Computed values

vanadium diantimonide in I4/mcm, -3% equibiaxial strain in (110), other strain components zero by DFT (r2SCAN) -> softest optical mode frequency at q = 0 (negative if unstable) 121.8 cm^-1
dimanganese nitride in P63/mmc by DFT-PBEsol -> C33 729.7 GPa, C44 178.4 GPa, polycrystalline Poisson's ratio ν (Hill average) 0.256, aggregate compressional wave velocity VP 8.805 km/s, polycrystalline shear wave velocity 5.043 km/s, elastic Debye temperature θD 818.2 K
MgZr3N4 in I4/mmm by DFT-PBEsol -> DOS within ~0.2 eV of EF 0.219 states/eV per atom, polycrystalline shear modulus in the Voigt-Reuss-Hill approximation 173.2 GPa, aggregate Young's modulus Y (VRH) 419.9 GPa, C11 526.2 GPa, C12 113.2 GPa, C13 106.2 GPa
PtSeTe in C2/m by PBEsol+SOC -> calculated electronic band gap 0.00 eV
Sr2Ni2Ru2Si3Ge in C2, -1.5% biaxial strain in the (001) plane by PET-OMat-S (machine-learned potential) (remark: without LO-TO splitting) -> ω_max(Γ) 407 cm^-1
SrPdO3 in P6322 by DFT-PBEsol -> static k value 11.0
TiAl2 in Cmmm by r2SCAN+rVV10 -> mean atomic volume 15.6 Å3/atom [experimental value: volume 16.09 Å³/atom (diffraction)]
Al5P2As2Bi in R3m, -0.5% biaxial strain parallel to (0001) by r2SCAN+SOC -> calculated electronic band gap 0.00 eV